CdZn5S4Se2 (space group P3m1), +1.6% strain applied along the [1-100] axis | GGA-PBE | mean atomic volume: 22.4 Å³/atom
Hg2SeTe (space group R3m) | Stillinger-Weber (force field) | mean atomic volume: 30.8 Å³/atom
hafnium tungsten oxide (HfWO5) (space group Pmn2_1) | GGA-PBE | mean atomic volume: 14.5 Å³/atom
indium selenide (In6Se7) (space group P2_1/m) | PET-OMat-S (machine-learned potential) | mean atomic volume: 27.2 Å³/atom; vs expt.: In6Se7 (P21): volume 25.55 Å³/atom (diffraction)
beta-NaS, (11-20) plane strained biaxially by +3% | PBE+D3 | mean atomic volume: 23.0 Å³/atom; vs expt.: unstrained NaS (R-3m): volume 26.23 Å³/atom (diffraction)
Na4RuPtSb4 (space group C2/m), +0.75% uniaxial strain along [010] | r²SCAN | mean atomic volume: 25.3 Å³/atom
thallium sodium lead iodide (TlNaPb2I6) (space group P4/mmm) | PET-MAD-S 1.6 (machine-learned potential) | mean atomic volume: 49.6 Å³/atom
intermetallic Li3LaBi2 (space group P-3m1), (0001) plane strained biaxially by -1% | PBE+D3(BJ) | mean atomic volume: 23.0 Å³/atom; vs expt.: unstrained Li3LaBi2 (P-3m1): volume 24.06 Å³/atom (200 K, diffraction)
tungsten tantalum silicide (W3TaSi8) (space group P2/m) | r²SCAN | mean atomic volume: 13.7 Å³/atom
SiC2 (space group P-3m1), (0001) plane strained biaxially by -1% | optB86b-vdW | mean atomic volume: 9.0 Å³/atom
zinc oxide (ZnO) (space group F-43m) | GGA-PBEsol | mean atomic volume: 11.8 Å³/atom; vs expt.: ZnO (P63mc): volume 11.90 Å³/atom (293 K, diffraction)
ordered WSe0.25Te1.75 (space group P3m1) | rev-vdW-DF2 | mean atomic volume: 24.8 Å³/atom
ordered Ba0.5Sr0.5Cd2Si2 (space group Cm), (001) plane strained biaxially by +3% | GGA-PBEsol | mean atomic volume: 23.6 Å³/atom
InBPSb (space group P3m1) | PET-OMat-S (machine-learned potential) | mean atomic volume: 20.7 Å³/atom
intermetallic Fe7CoMnNi5 (space group P4mm) | GGA-PBEsol (remark: doubtful) | mean atomic volume: 10.7 Å³/atom
ordered WGe0.25Si1.75 (space group Amm2), under 8 GPa pressure | MACE-MPA-0 (machine-learned potential) | mean atomic volume: 13.4 Å³/atom
strontium titanium ruthenium oxide (Sr3TiRu2O9) (space group Cmmm), +1.5% strain applied along the [100] axis | GGA-PBE | mean atomic volume: 12.4 Å³/atom
ordered In0.5Ga0.5BN2 (space group Pm) | GGA-PBEsol | mean atomic volume: 10.5 Å³/atom
indium gallium zinc oxide (InGaZnO4) (space group R3m), -4.5% strain applied along the [0001] axis | GGA-PBEsol | mean atomic volume: 11.6 Å³/atom
ordered Zr0.125Ti0.875Si (space group Amm2), (100) plane strained biaxially by -2.4% | GGA-PBEsol | mean atomic volume: 14.4 Å³/atom
Ti8CN3 (space group P2/m), under 6 GPa pressure | PET-OMat-S (machine-learned potential) | mean atomic volume: 12.3 Å³/atom
hafnium zirconium niobium oxide (HfZr2NbO8) (space group Pmm2), -1.5% strain applied along the [100] axis | GGA-PBE | mean atomic volume: 11.2 Å³/atom
intermetallic AgBi (space group P4/mmm) | vdW-DF2 | mean atomic volume: 28.1 Å³/atom
Si3GeSn2 (space group I-4m2), at 2 GPa | GFN1-xTB (tight binding) | mean atomic volume: 25.1 Å³/atom